Calculated properties

Calculations on AgAuI₂ (C2/m, monoclinic) with r2SCAN meta-GGA (remark: doubtful) yield an effective mass of electrons of 0.51 m0.
With DFT (PBEsol), we obtain for CrAg3Te4 (P-43m) (remark: without LO-TO splitting) a maximum zone-center phonon frequency (no LO-TO splitting) of 240 cm⁻¹.
With DFT-LDA, we obtain for Pb₃WO₆ (C2/m, monoclinic) (remark: doubtful: it includes the strain energy of another functional's geometry) an enthalpy of formation of -1.79 eV per atom.
With WC, we obtain for ZrZn₂ (P6₃/mmc, hexagonal) a cell volume per atom of 16.3 Å^3/atom. Experimentally, ZrZn2 (Fd-3m) has a volume of 16.86 Å³/atom (diffraction).
With DFT (PBEsol), we obtain for Cd₂C₃ (C2/m, monoclinic) a computed E_gap of 0.28 eV.
Calculations on Zn₃InSnSe₂ (R3̄m, rhombohedral) with PET-OMat-S (machine-learned potential) yield a bulk elastic modulus of 50 GPa.
Calculations on KCd₂InTe₂Se₂ (Fmm2, orthorhombic) with HSE06 hybrid DFT yield a frequency of the highest optical mode at Γ in the computed cell of 214.0 cm⁻¹.
Calculations on ordered NaSn₀.₅Ge₀.₅Cl₃ (R3, rhombohedral) with HISS yield a single-crystal elastic constant C13 of 3.06 GPa, a single-crystal elastic constant C33 of 8.16 GPa, a single-crystal elastic constant C44 of 4.10 GPa, an isotropic Poisson ratio (VRH) of 0.255, a longitudinal wave velocity of the polycrystalline aggregate of 2.161 km/s and a S-wave velocity of the polycrystalline material of 1.239 km/s.